Simulation summary

Experimentally, Pd2Si (P-62m) has a volume of 13.94 Å³/atom (diffraction). With DFT-r2SCAN, we obtain for Pd$_{2}$Si (palladium silicide) (P$\bar{6}$2m, hexagonal) a volume of 14.2 Å³/atom.
With DFT-r2SCAN, we obtain for NbSn3S5Se3 (Cm) a volume of 24.8 Å³/atom.
Calculations on CuCo$_{7}$Nb$_{3}$Ti (R3m, rhombohedral) with DFT-PBEsol yield a volume of 12.2 Å³/atom.
Calculations on GaCu$_{4}$Zr (F$\bar{4}$3m, cubic) with DFT (LDA) yield a volume of 13.1 Å³/atom.
With DFT-PBEsol, we obtain for Mn2CoAl (F-43m) (remark: doubtful) a volume of 11.2 Å³/atom.
Measurements on unstrained Co2Ta (Fd-3m) find a volume of 12.59 Å³/atom (diffraction). Calculations on Co$_{2}$Ta (Fd$\bar{3}$m, cubic) (-0.75% (001) biaxial strain) with EAM (force field) yield a volume of 12.9 Å³/atom.
Calculations on WGaCl6 (F-43m) with SOGGA yield a volume of 26.1 Å³/atom.
With DFT-PBEsol, we obtain for SnFeMn (Pnma, orthorhombic) (-2.4% (001) biaxial strain) a volume of 14.1 Å³/atom.
With PET-MAD-S 1.6 (machine-learned potential), we obtain for In$_{3}$AgSb$_{3}$ (I4mm, tetragonal) (under 6 GPa pressure) (remark: doubtful: it relaxed to a cell whose proportions differ from the given one's by over 8%) a volume of 23.0 Å³/atom.
Calculations on Al$_{7}$Co$_{2}$Mn$_{2}$ (C2/m, monoclinic) with DFT-r2SCAN yield a volume of 13.6 Å³/atom.
With rev-vdW-DF2, we obtain for HfS$_{2}$Br$_{2}$ (C2/m, monoclinic) a volume of 26.0 Å³/atom.
In the lab, C6H16ClN (P31c) shows a volume of 8.60 Å³/atom (120 K, diffraction). Calculations on C$_{6}$H$_{16}$ClN (P31c, trigonal) with CHGNet 0.3.0+D3(BJ) (machine-learned potential) yield a volume of 7.9 Å³/atom.
With DFT-r2SCAN, we obtain for LiNa$_{2}$SbTe$_{4}$ (I$\bar{4}$, tetragonal) (remark: doubtful: it relaxed to a cell whose proportions differ from the given one's by over 8%) a volume of 34.9 Å³/atom.
Calculations on AlNi$_{12}$P$_{3}$ (P4/mmm, tetragonal) with HISS yield a volume of 10.2 Å³/atom.
Calculations on AgPtIr$_{3}$ (R3m, rhombohedral) (under 2.5 GPa pressure) with SevenNet-l3i5 (machine-learned potential) yield a volume of 15.2 Å³/atom.
Calculations on PbGe$_{2}$Si$_{5}$ (Pmm2, orthorhombic) with PET-OMAD-S (machine-learned potential) yield a volume of 22.7 Å³/atom.
Experiment gives C4H3F2N (Pbca) at ambient pressure a volume of 10.40 Å³/atom (120 K, diffraction). Calculations on C$_{4}$H$_{3}$F$_{2}$N (Pbca, orthorhombic) (under 3 GPa pressure) with DFT (LDA) yield a volume of 8.2 Å³/atom.
Calculations on SnGa$_{2}$Te (I$\bar{4}$2d, tetragonal) (uniaxial [100] strain of -1.5%) with vdW-DF2 yield a volume of 34.7 Å³/atom.
Calculations on Hg$_{4}$PbSeTe$_{4}$ (Imm2, orthorhombic) with HISS+SOC yield a volume of 35.3 Å³/atom.
Calculations on TaB$_{3}$ (R$\bar{3}$m, rhombohedral) with TM yield a volume of 8.8 Å³/atom.
With DFT-PBEsol, we obtain for Al$_{2}$Mo$_{5}$Ti (P$\bar{4}$m2, tetragonal) a volume of 15.0 Å³/atom.
With LAK, we obtain for SnMg$_{2}$SiN$_{4}$ (I$\bar{4}$2m, tetragonal) a volume of 12.2 Å³/atom.
Calculations on NiIr$_{8}$ (I4/mmm, tetragonal) with SevenNet-l3i5 (machine-learned potential) yield a volume of 14.3 Å³/atom.
With DFT-PBEsol, we obtain for In$_{8}$P$_{4}$As$_{3}$Sb (P3m1, trigonal) a volume of 27.5 Å³/atom.